We ran r²SCAN on Eu2Pt (Fm-3m) and found that its net magnetization is 4.72 μ_B/atom.
When InAl2GaSb3As (Pm) (biaxially strained by +2% in the (001) plane) is calculated with GGA-PBEsol, the average volume per atom is 29.5 Å³/atom.
When In3GaSe4 (R3m) (biaxially strained by +2% in the (0001) plane) is calculated with GW (G0W0 from r2SCAN), the theoretical bandgap energy is 0.96 eV.
When geikielite (MgTiO3) (R-3) (R-3 atomic arrangement with 25% mixed pairs) is calculated with HSE, the average volume per atom is 10.2 Å³/atom. In the lab, MgTiO3 (R-3) shows a volume of 10.25 Å³/atom (diffraction).
When Cs4TlBi3 (Pmm2) is calculated with SG4 (remark: doubtful: it includes the strain energy of another functional's geometry), the E_form is -0.28 eV atom⁻¹.
When PbSiO4 (F-43m) (in the SnSiO4 lattice) is calculated with GW (G0W0 from HSE06), the theoretical direct band gap is 5.602 eV.
When Pb2Hg2ZnSe5 (I-4m2) is calculated with SCAN, the theoretical direct band gap is 0.762 eV.
When UCu2Si2 (P4/nmm) (biaxially strained by +3% in the (100) plane) is calculated with GGA-PBEsol, the lattice constant c is 9.809 angstrom, the ρ is 8.952 g cm⁻³, the average nearest-neighbor distance is 2.474 angstrom, the minimum first-shell distance around U is 3.035 angstrom, the distance from U to its farthest first-shell neighbor is 3.255 angstrom and the relative change in the (100) interplanar spacing is -3.076 %.
When Ca2IrPtO6 (P-3m1) is calculated with MS-PBEl, the density of states N(E) averaged over approximately EF ± 0.2 eV is 0.610 states/eV per atom.
When Cu2ZrTe3 (P21/m) is calculated with rev-vdW-DF2, the E_form is -0.48 eV atom⁻¹.
We ran r²SCAN on Hf3VMoC5 (Cm) (on the lattice of Ti3VMoC5) and found that its average nearest-neighbor distance is 2.098 angstrom and its average Hf-site bond length (6 nearest neighbors) is 2.162 angstrom.
When Ta3Pt4 (I4/mmm) is calculated with PET-OMAD-S (machine-learned potential), the shear modulus (VRH average) is 72.31 GPa, the E_VRH is 197.6 GPa, the single-crystal elastic constant C11 is 298.8 GPa, the single-crystal elastic constant C12 is 278.3 GPa, the single-crystal elastic constant C13 is 164.0 GPa and the single-crystal elastic constant C33 is 403.6 GPa.
We ran r²SCAN on Sr4MgZn3 (Cmmm) and found that its average volume per atom is 30.8 Å³/atom.
When PdAg4Zn4 (I4/mmm) is calculated with optB86b-vdW, the density of states N(E) averaged over approximately EF ± 0.2 eV is 0.316 states/eV per atom.
When Al3Se3S (R-3m) is calculated with GGA-PBEsol (remark: without LO-TO splitting), the highest Γ-point phonon frequency is 383 cm⁻¹.
We ran PET-OMat-S (machine-learned potential) on NbMn4Mo5 (P4/mmm) and found that its E_form is 0.11 eV atom⁻¹.
When Nb3B4 (Immm) is calculated with r²SCAN, the length of lattice vector a is 3.144 angstrom, the cell length b is 3.301 angstrom, the lattice constant c is 14.10 angstrom, the ρ is 7.309 g cm⁻³, the average nearest-neighbor distance is 2.071 angstrom and the minimum first-shell distance around B is 1.811 angstrom. In the lab, it shows a = 3.137, b = 3.305, c = 14.82 Å (diffraction, on the paper's own axes) and a density of 7.28 g/cm³ (orthorhombic, theoretical density).
We ran rVV10 on C6H16I2N2Pd (C2/c) (at a pressure of 1 GPa) and found that its average volume per atom is 10.1 Å³/atom. In the lab, C6H16I2N2Pd (C2/c) at ambient pressure shows a volume of 10.84 Å³/atom (100 K, diffraction).
When RuCu2Al3 (P-3m1) is calculated with GGA-PBEsol, the incompressibility is 159 GPa.
We ran AM05 on NaAg2AlCl6 (R3) (biaxially strained by +2.4% in the (10-10) plane) and found that its reciprocal of the direction-averaged inverse hole effective mass is 3.766 m_0.
When LiHfRhPb (F-43m) is calculated with DD-RSH-CAM, the theoretical direct band gap is 2.071 eV.
We ran GGA-PBEsol on NiPt3S4 (Fmmm) and found that its E_form is -0.43 eV atom⁻¹.
We ran GGA-PBEsol on V4Fe4Co (I4/mmm) (remark: doubtful: it relaxed to a cell whose proportions differ from the given one's by over 8%) and found that its theoretical bandgap energy is 0.00 eV.
We ran GGA-PBEsol on YTiMoIr2 (I-4m2) and found that its E_form is -0.54 eV atom⁻¹.
We ran r²SCAN on Cr3Si-type V3Ni (in the V3Ir lattice) (remark: doubtful: the run may have ended in a false, metastable or unconverged electronic or spin state) and found that its net magnetization is 0.02 μ_B/atom.
We ran r²SCAN on In4GaN5 (I-4) (-1.2% biaxial strain in the (001) plane) and found that its average volume per atom is 14.5 Å³/atom.
We ran rVV10 on C13H12Cl2N2OZn (P-1) (at a pressure of 2 GPa) (remark: doubtful: the cell isn't fully relaxed) and found that its electron effective mass is 4.16 m_0.
We ran HSE on Sn3Ge4Si3 (Imm2) (biaxially strained by -0.75% in the (001) plane) and found that its length of lattice vector a is 4.122 angstrom, its cell length b is 4.122 angstrom, its lattice constant c is 29.56 angstrom, its ρ is 4.834 g cm⁻³, its average nearest-neighbor distance is 2.518 angstrom and its minimum first-shell distance around Si is 2.452 angstrom.
We ran HSE on MgScNO (Pbcm) and found that its theoretical direct band gap is 2.765 eV.
When Co2InAg3Cu4 (Amm2) is calculated with r2SCAN+rVV10, the net magnetization is 0.36 μ_B/atom.
When BaSrSn4 (P2/m) is calculated with GGA-PBEsol, the average volume per atom is 33.2 Å³/atom.
When B2 MgO is calculated with WC, the reciprocal of the direction-averaged inverse hole effective mass is 1.145 m_0.